DFT results

- BIn3N3P in P3m1: r²SCAN (remark: doubtful; without LO-TO splitting) top optical phonon 919 cm-1
- AlPt in P4/mmm: HSE06 (remark: without LO-TO splitting) top optical phonon 219 cm-1
- AgAsIn2S2 in I-4m2, pressurized to 1 GPa: PBEsol (remark: without LO-TO splitting) top optical phonon 296 cm-1
- HfV5W2 in I4/mmm: PBEsol (remark: without LO-TO splitting) top optical phonon 280 cm-1
- Ag2AuNi in R3m: MACE-MPA-0 (machine-learned potential) (remark: without LO-TO splitting) top optical phonon 194 cm-1
- lanthanum oxide bromide in P4/nmm, pressurized to 0.5 GPa: r²SCAN (remark: without LO-TO splitting) top optical phonon 453 cm-1
- MgSiTe4Tl2 in I-42m: AM05 (remark: without LO-TO splitting) top optical phonon 337 cm-1
- AsBi2SbY4 in P2/m: PET-MAD-S 1.6 (machine-learned potential) (remark: without LO-TO splitting) top optical phonon 171 cm-1
- Fe4PdTi in F-43m: PBEsol (remark: doubtful; without LO-TO splitting) top optical phonon 394 cm-1
- Ge9Si in I-4m2, uniaxial ε_[110] = +1.6%, ε⊥ = 0: GFN1-xTB (tight binding) (remark: without LO-TO splitting) top optical phonon 301 cm-1
- Ge2Pd2Y in I4/mmm, -0.5% axial strain in the [100] direction: PBEsol (remark: without LO-TO splitting) top optical phonon 273 cm-1
- scheelite-type lutetium vanadate in I4_1/a, (110) biaxial strain, ε∥ = +1%, ε⊥ = 0: PBEsol (remark: without LO-TO splitting) top optical phonon 818 cm-1; vs observed: unstrained LuVO4 (I41/a): highest zone-centre phonon = 830 cm⁻¹ (Raman)